Calculated properties

LiSiNO (Pca21), (100) surface, 13.1 Å film by DFT (PBEsol) → electron affinity (EA) 2.5 eV
spinel CdCr2S4 (Fd-3m) by r2SCAN+rVV10 → total magnetic moment per atom 0.9 Bohr magnetons per atom [measured: saturation moment per atom 0.8286 μB (single crystal, 4.5 K, SQUID magnetometry at 1 T)]
PtCuSn2, (10-10) film, ~11 Å thick by DFT (PBEsol) → N(E) within ~0.2 eV of EF 0.466 states/eV per atom
BaCuGaP2 (I-4m2), neutral Ga vacancy, 25-site supercell, all Δμ = 0 relative to the elemental phases by PET-MAD-S 1.6 (machine-learned potential) → energy of formation 1.8 eV
CoTe2 (cobalt ditelluride) (Pnnm), (010) surface plane, slab thickness = 9.3 Å by DFT (PBEsol) → calculated E_gap 0.0 eV [measured: bulk CoTe2 (Pnnm): band gap 0 eV (a metal, no gap)]
C-type lanthana, Zr replacing La (site 2 of 2), sublattice concentration 1/16 by DFT (PBE) → lattice parameter a 11.32 Å, ⟨dNN⟩ (dopant site, 6-fold coordination) 2.166 Å, relative change in volume per atom -2.113 %
TiGe2 (Immm), (010) surface, 5.3 Å film by DFT (PBE) → work function Φ 4.0 eV
LaAl2Ge2 (P-3m1), Ba replacing La, sublattice concentration 1/6 by r2SCAN+rVV10 → N(E) within ~0.4 eV of EF 0.315 states/eV per atom